Nb2AuAl3 (R-3m) | DFT-PBEsol | bulk modulus B: 165 GPa
C (R-3m), -0.5% uniaxial strain along [0001] | r2SCAN+rVV10 | lattice constant a: 2.455 Å | unit-cell parameter c: 20.39 Å | density: 2.248 g cm⁻³ | mean nearest-neighbour distance: 1.418 Å | shortest C–neighbor distance in the first coordination shell: 1.418 Å | longest C–X distance (X = first-shell neighbor): 1.418 Å [expt.: unstrained C (phase not stated): density = 3.51 g/cm³]
TaIr7 (Fm-3m) | DFT (LDA) (remark: doubtful: it includes the strain energy of another functional's geometry) | E_form: -0.28 eV per atom
C28H14F2N4 (P-1) | r2SCAN+D3(BJ) (remark: doubtful: the gap is so narrow that the bands may be inverted) | effective mass of electrons: 0.84 m₀
In4Ga3P3As4 (R3m) | DFT-PBEsol | E_form: -0.23 eV per atom
chalcopyrite ZnGeAs2 | MACE-MPA-0+D3(BJ) (machine-learned potential) | volume: 22.6 Å^3/atom [expt.: volume = 22.40 Å³/atom (diffraction)]
ordered Mg0.5Zn0.5Ag2SiS4 (Amm2) | DFT-r2SCAN | computed smallest valence-to-conduction band gap at the same k-point: 1.723 eV
Ba3Al2GeSi (Imm2) | DFT-r2SCAN | volume: 31.8 Å^3/atom
33R-SiC | DFT-r2SCAN | lattice constant a: 3.078 Å | unit-cell parameter c: 83.07 Å | density: 3.225 g cm⁻³ | mean nearest-neighbour distance: 1.884 Å | shortest C–neighbor distance in the first coordination shell: 1.883 Å | longest C–X distance (X = first-shell neighbor): 1.893 Å [expt.: a = 3.073, c = 82.96 Å (33R); SiC (trigonal): density = 3217 kg/m³, or 3.217 g/cm³ (293 K)]
Ba6NiCu (P-31c) | DFT-PBEsol | computed bandgap energy: 0.00 eV
ordered AlP0.4As0.2Sb0.4 (R3m), R3m order with 43% unlike pairs | DFT-HSE06 | lattice constant a: 4.089 Å | unit-cell parameter c: 50.31 Å | density: 3.523 g cm⁻³ | mean nearest-neighbour distance: 2.452 Å
CsRb3P2Br10 (Pmm2), at 1.5 GPa | DD-PBE0+SOC | computed bandgap energy: 3.92 eV